Calculated properties

When NaSbTe2 (R-3m) (+3.6% uniaxial strain along [0001]) is calculated with PBEsol, the lattice parameter along the a axis is 4.321 Å, the lattice parameter c is 23.34 Å, the D_calc is 5.280 g cm⁻³, the average nearest-neighbor distance ⟨dNN⟩ is 3.113 Å, the shortest Sb–X distance (X in the first shell) is 3.060 Å and the longest Sb–X distance (X = first-shell neighbor) is 3.060 Å. Experimentally, unstrained NaSbTe2 (cubic, Fm-3m) has a density of 5.24 g/cm³ (calculated from lattice parameters; quenched, metastable).
When B19 WIr is calculated with r2SCAN, the lattice parameter along the a axis is 4.460 Å, the b-axis length is 2.774 Å, the lattice parameter c is 4.836 Å, the D_calc is 20.88 g cm⁻³, the average nearest-neighbor distance ⟨dNN⟩ is 2.724 Å and the shortest W–X distance (X in the first shell) is 2.724 Å. When WIr (Pmma) is measured, a = 4.452, b = 2.76, c = 4.811 Å (diffraction, on the paper's own axes).